First-principles data

crystal; space group; case; theory; remark; result; experimental value
monoclinic TiTa4NbC6; Cm; -1.5% strain applied along the [010] axis; GGA-PBE; -; "longest distance from C to its first shell of neighbours 2.275 Å; mean transverse strain 0.357 %"; -
tetragonal ZrRuCoSi2; I-4m2; -; PET-OMat-S (machine-learned potential); -; bulk modulus 177 GPa; -
MoTiN2; R3m; -; GGA-PBEsol; -; formation energy -0.92 eV per atom; -
SrSnS2; Pmm2; -; GGA-PBEsol; -; lowest optical phonon at the zone centre (negative if imaginary) -92.75 cm⁻¹; -
hcp Zn; P63/mmc; +2.25% equibiaxial strain in (11-20); vdW-DF; -; lowest optical phonon at the zone centre (negative if imaginary) 54.46 cm⁻¹; -
monoclinic Li2TaNbO6; C2; (100) in-plane biaxial strain of +2%, no out-of-plane cell relaxation; HSE06@PBE; -; calculated band gap 5.80 eV; -
cubic Co; Fd-3m; -; GGA-PBEsol; -; "density of states within about 0.2 eV of the Fermi level 1.211 states/eV per atom; spin polarisation near the Fermi level -70.79 %; shear modulus (Hill average) 92.22 GPa; Young's modulus (Hill average) 243.0 GPa; largest spin moment on one atom 1.763 μB; energy relative to the hcp structure 227.9 meV/atom"; Co (P63/mmc): shear modulus 80 GPa (298 K), Young's modulus 210 GPa (298 K), ordered moment 1.71 μB (powder, for Co)
rhombohedral MnSe; R-3m; -; GGA-PBEsol; -; volume 18.6 Å³ per atom; MnSe (P63mc): volume 24.70 Å³/atom (diffraction)
rhombohedral Hg6ZnSeTe6; R3m; uniaxial ε_[0001] = +2%, ε⊥ = 0; Stillinger-Weber (force field); -; "energy relative to the unstrained cell 2.857 meV/atom; uniaxial stress, positive in tension 1.422 GPa"; -
1T-HfSe2; P-3m1; -; DFT-LDA; -; volume 23.3 Å³ per atom; -
tetragonal LaIrGe3; I4mm; P = 4 GPa; r²SCAN; -; volume 19.3 Å³ per atom; -
L12 SnPt3; -; -; PET-OMat-S (machine-learned potential); -; volume 16.7 Å³ per atom; volume 16.00 Å³/atom (diffraction)
cubic CsGeI3; Pm-3m; -; GW (G0W0 from PBE); -; calculated band gap 0.78 eV; CsGeI3 (phase not stated): band gap 1.6 eV (approximate value)
Cr2CN; P-6m2; -; GGA-PBEsol; -; "lattice constant a 2.667 Å; lattice constant c 10.31 Å; density 6.798 g/cm³; mean distance to the nearest neighbour 2.004 Å; shortest distance from Cr to its first shell of neighbours 1.989 Å; longest distance from Cr to its first shell of neighbours 2.018 Å"; -
Ag2Na2Cl3Br; Pmm2; +0.8% biaxial strain in the (001) plane; PBE0@PBE; -; calculated band gap 4.41 eV; -
Hf2ZrS2Se4; Cm; -; PET-MAD-S 1.6+D3(BJ) (machine-learned potential); without LO-TO splitting; highest zone-center phonon 297 cm⁻¹; -